La2Zn2PSbO2 [P4mm, #99], ε = +3% along [100], all other strain components zero; LDA; elastic strain energy 8.164 meV atom⁻¹; applied uniaxial stress (σ > 0 for tension) 4.453 GPa
PbSWO6 [P3, #143]; rMS-RPBEl; calculated direct gap E_g,dir 3.158 eV
aluminum arsenide (AlAs) [P4_2/mnm, #136]; SCAN+rVV10; atomic volume 23.8 Å³/atom; vs observed: AlAs (F-43m): volume = 22.67 Å³/atom (diffraction)
RuPt [Pm-3m]; AM05; atomic volume 14.4 Å³/atom
Cu4In [I4/m]; r²SCAN; E_f 0.02 eV atom⁻¹
ZrCo4Sn [F-43m, #216]; LDA (VWN); near-Fermi-level density of states (DOS, window half-width ≈ 0.2 eV) 1.538 states/eV per atom; spin polarization around the Fermi energy -46.53 %; max. atomic spin moment m_s 0.827 μB
barium sulfate (BaSO4) [Cmcm, #63]; r²SCAN; ρ 3.800 g/cm³; mean nearest-neighbour distance 1.687 Å; a-axis length 7.614 Å; b lattice parameter 6.875 Å; unit cell dimension c 7.794 Å; mean distance d_avg of the 8 nearest atoms from the Ba site 2.779 Å; vs observed: BaSO4 (barite, Pnma): density = 4.48 g/cm³ (299 K, X-ray)
half-Heusler NbIrSn; PBEsol+DMFT; largest persistent d-electron local moment in the paramagnet 0.000 μB; largest instantaneous d-shell magnetic moment 1.708 μB
KLiSnS2 [C2/m, #12], at 3 gigapascals; HSE; a-axis length 14.45 Å; b lattice parameter 3.892 Å; unit cell dimension c 8.541 Å; ρ 3.224 g/cm³; mean nearest-neighbour distance 2.511 Å; minimum distance from K to its nearest neighbors 3.043 Å
full-Heusler VRu2Si; GGA-PBEsol (remark: not the ground state); near-Fermi-level density of states (DOS, window half-width ≈ 0.2 eV) 0.839 states/eV per atom; mean Fermi speed 2.031 10⁵ m/s; spin polarization around the Fermi energy 70.19 %; max. atomic spin moment m_s 0.798 μB
Y2AlGaO6 [P2_1/c, #14]; r²SCAN; reciprocal of the direction-averaged inverse hole effective mass 1.232 mₑ; highest zone-center phonon frequency of the computed cell 706.2 cm^-1; mixing energy relative to YGaO3 and YAlO3 in the Pnma structure 3.808 meV atom⁻¹
MoZnAl2 [I4/mmm]; rSCAN; near-Fermi-level density of states (DOS, window half-width ≈ 0.2 eV) 0.073 states/eV per atom
HfTeSe4 [C2/m, #12]; RS-DDH; calculated electronic band gap 0.84 eV
IrPd [P4/mmm, #123]; r²SCAN; atomic volume 14.5 Å³/atom
Ba3NF3 [Pm-3m, #221]; TPSSh; calculated electronic band gap 1.44 eV
YGa2Si2 [C2/m, #12]; GGA-PBEsol; near-Fermi-level density of states (DOS, window half-width ≈ 0.2 eV) 0.434 states/eV per atom; ħω_p (directional average) 6.116 eV; bulk resistivity × MFP, directional mean 10.64 10⁻¹⁶ Ω m²
ZrAuIn [F-43m, #216], under biaxial strain of -2.25% in the (111) plane, other dimensions fixed; r²SCAN; mean nearest-neighbour distance 2.752 Å; minimum distance from In to its nearest neighbors 2.752 Å; distance from indium to the furthest atom in its first coordination sphere 2.783 Å
Cd4SSe3 [Pmn2_1, #31], at 3 gigapascals; PET-OMAD-S (machine-learned potential); atomic volume 25.9 Å³/atom
FeNi4 [I4/m, #87]; r²SCAN (remark: without LO-TO splitting); maximum zone-center phonon frequency (no LO-TO splitting) 266 cm^-1
HgMg5S4Te2 [R3, #146]; r²SCAN; effective mass of electrons 0.29 mₑ
HgPtCl6 [C2/m, #12]; r²SCAN+D3(BJ); reciprocal of the direction-averaged inverse hole effective mass 1.792 mₑ
B3PAsSb [Imm2, #44]; PET-OMat-S (machine-learned potential); wavenumber of the lowest-lying optical phonon at the Brillouin zone centre (negative if imaginary) 139.5 cm^-1
Ag3NbS3Se [R3m]; HSE; effective mass of electrons 1.24 mₑ
Ca2ZnN2 [C2/m]; HSE; calculated direct gap E_g,dir 1.324 eV; vs observed: Ca2ZnN2 (crystalline Ca2ZnN2, I4/mmm): smallest direct gap = 1.9 eV (powder)